DFT results

At the DFT-PBE level, AuCdSb (F-43m) (-1.2% uniaxial strain along [001]) shows a density of 9.648 g/cm³, a mean distance to the nearest neighbour of 2.889 Å, a shortest distance from Au to its first shell of neighbours of 2.889 Å, a longest distance from Au to its first shell of neighbours of 2.889 Å and a mean transverse strain of 0.512 %.
At the DFT-PBE level, GaPb3PO7 (P63mc, hexagonal) shows a density of 6.822 g/cm³, a mean distance to the nearest neighbour of 1.847 Å, a lattice constant a of 5.869 Å, a lattice constant c of 13.62 Å and a mean distance from the Pb site to its first shell of neighbours of 2.532 Å.
According to DFT-PBEsol, SnHf3O8 (P-4m2, tetragonal) has a density of 9.801 g/cm³, a mean distance to the nearest neighbour of 2.047 Å, a lattice constant a of 3.561 Å, a lattice constant c of 10.45 Å and a mean distance from the Sn site to its 4 nearest neighbours of 2.056 Å.
At the DFT-PBEsol level, SnInBr3 (Pnma, orthorhombic) shows a density of 4.974 g/cm³, a mean distance to the nearest neighbour of 2.940 Å, a lattice constant a of 9.144 Å, a lattice constant b of 4.375 Å, a lattice constant c of 15.79 Å and a mean distance from the Sn site to its 6 nearest neighbours of 2.978 Å.
At the DFT-PBEsol level, RuTiSi (Pnma, orthorhombic) shows a density of 6.917 g/cm³, a mean distance to the nearest neighbour of 2.476 Å, a lattice constant a of 6.030 Å, a lattice constant b of 3.928 Å, a lattice constant c of 7.178 Å and a mean distance from the Ru site to its 12 nearest neighbours of 2.710 Å.
At the DFT-PBE level, MgCsBr3 (P63/mmc, hexagonal) shows a density of 3.761 g/cm³, a mean distance to the nearest neighbour of 2.939 Å, a lattice constant a of 7.824 Å, a lattice constant c of 6.611 Å and a mean distance from the Mg site to its 6 nearest neighbours of 2.695 Å.
At the DFT-PBE level, Al3P2As (P3m1, trigonal) shows a density of 2.776 g/cm³, a mean distance to the nearest neighbour of 2.398 Å, a lattice constant a of 3.945 Å, a lattice constant c of 9.666 Å and a mean distance from the Al site to its 4 nearest neighbours of 2.417 Å.
According to DFT-PBEsol, AlGa2P3 (P3m1, trigonal) has a density of 3.548 g/cm³, a mean distance to the nearest neighbour of 2.358 Å, a lattice constant a of 3.854 Å, a lattice constant c of 9.438 Å and a mean distance from the P site to its 4 nearest neighbours of 2.360 Å.
At the DFT-r2SCAN level, Sn2GeSiS8 (Pmmm, orthorhombic) shows a density of 3.853 g/cm³, a mean distance to the nearest neighbour of 2.400 Å, a lattice constant a of 3.558 Å, a lattice constant b of 8.474 Å, a lattice constant c of 8.500 Å and a mean distance from the S site to its first shell of neighbours of 2.514 Å.
At the DFT-PBEsol level, YLaO3 (P3m1, trigonal) shows a density of 6.263 g/cm³, a mean distance to the nearest neighbour of 2.308 Å, a lattice constant a of 3.779 Å, a lattice constant c of 5.913 Å and a mean distance from the Y site to its 4 nearest neighbours of 2.221 Å.
According to DFT-PBE, Al3PSb2 (I4/mmm, tetragonal) has a density of 4.568 g/cm³, a mean distance to the nearest neighbour of 2.605 Å, a lattice constant a of 3.895 Å, a lattice constant c of 17.04 Å and a mean distance from the Al site to its 6 nearest neighbours of 2.801 Å.
According to DFT-PBEsol, Zn2CaSb2 (P-3m1, trigonal) has a density of 5.537 g/cm³, a mean distance to the nearest neighbour of 2.776 Å, a lattice constant a of 4.419 Å, a lattice constant c of 7.348 Å and a mean distance from the Sb site to its 4 nearest neighbours of 2.699 Å. Experimentally, Zn2CaSb2 (P-3m1) has a = 4.441, c = 7.464 Å (diffraction).
According to rev-vdW-DF2, FePTe3 (C2/m, monoclinic) has a density of 6.411 g/cm³, a mean distance to the nearest neighbour of 2.481 Å, a lattice constant a of 6.731 Å, a lattice constant b of 11.70 Å, a lattice constant c of 6.561 Å and a β of the conventional cell of 109.6 °.
At the DFT-PBE level, Pd9PtFeMn (P3m1, trigonal) shows a density of 11.61 g/cm³, a mean distance to the nearest neighbour of 2.733 Å, a lattice constant a of 5.543 Å, a lattice constant c of 6.796 Å and a mean distance from the Pd site to its 12 nearest neighbours of 2.772 Å.
At the r²SCAN+D3(BJ) level, AsGaSe2Te (R3m, rhombohedral) shows a density of 5.893 g/cm³, a mean distance to the nearest neighbour of 2.671 Å, a lattice constant a of 3.860 Å, a lattice constant c of 28.19 Å and a mean distance from the As site to its 6 nearest neighbours of 2.725 Å.
According to DFT-PBEsol, VNbC2 (R-3m, rhombohedral) has a density of 7.021 g/cm³, a mean distance to the nearest neighbour of 2.129 Å, a lattice constant a of 3.051 Å, a lattice constant c of 14.77 Å and a mean distance from the Nb site to its 6 nearest neighbours of 2.191 Å.
At the DFT-r2SCAN level, cubic LaAlO3 (Pm-3m, cubic) (+1% uniaxial strain along [110]) shows a density of 6.502 g/cm³, a mean distance to the nearest neighbour of 2.051 Å, a shortest distance from La to its first shell of neighbours of 2.676 Å, a longest distance from La to its first shell of neighbours of 2.705 Å and a mean transverse strain of -0.208 %. Experiment gives unstrained LaAlO3 (rhombohedral perovskite, R-3c) a density of 6.51 g/cm³.
At the DFT-PBE level, Li2BiSbO4 (Pmma) shows a density of 6.183 g/cm³, a mean distance to the nearest neighbour of 2.144 Å, a lattice constant a of 4.497 Å, a lattice constant b of 4.326 Å, a lattice constant c of 11.28 Å and a mean distance from the O site to its 6 nearest neighbours of 2.359 Å.
At the DFT-PBEsol level, Al3InSbAs3 (Cm, monoclinic) shows a density of 4.400 g/cm³, a mean distance to the nearest neighbour of 2.505 Å, a lattice constant a of 8.333 Å, a lattice constant b of 8.353 Å, a lattice constant c of 7.189 Å and a β of the conventional cell of 125.1 °.
At the DFT-PBEsol level, SnMgSc2O6 (P-6m2, hexagonal) shows a density of 4.571 g/cm³, a mean distance to the nearest neighbour of 2.000 Å, a lattice constant a of 3.488 Å, a lattice constant c of 11.34 Å and a mean distance from the Mg site to its 3 nearest neighbours of 1.989 Å.
At the DFT-PBEsol level, CuGaSTe (Aem2) shows a density of 5.389 g/cm³, a mean distance to the nearest neighbour of 2.378 Å, a lattice constant a of 7.997 Å, a lattice constant b of 7.967 Å and a lattice constant c of 11.33 Å.
At the DFT-PBE level, TaNb2C3 (Immm) shows a density of 9.927 g/cm³, a mean distance to the nearest neighbour of 2.232 Å, a lattice constant a of 3.168 Å, a lattice constant b of 4.473 Å, a lattice constant c of 9.509 Å and a mean distance from the Nb site to its 6 nearest neighbours of 2.244 Å.
At the DFT-PBE level, TiTaCo2 (P4/mmm) shows a density of 10.66 g/cm³, a mean distance to the nearest neighbour of 2.555 Å, a lattice constant a of 2.859 Å, a lattice constant c of 6.609 Å and a mean distance from the Co site to its 14 nearest neighbours of 2.783 Å.
At the DFT-PBEsol level, Al3B3N5As (Cm, monoclinic) shows a density of 3.413 g/cm³, a mean distance to the nearest neighbour of 1.642 Å, a lattice constant a of 12.44 Å, a lattice constant b of 3.051 Å, a lattice constant c of 7.098 Å and a β of the conventional cell of 111.1 °.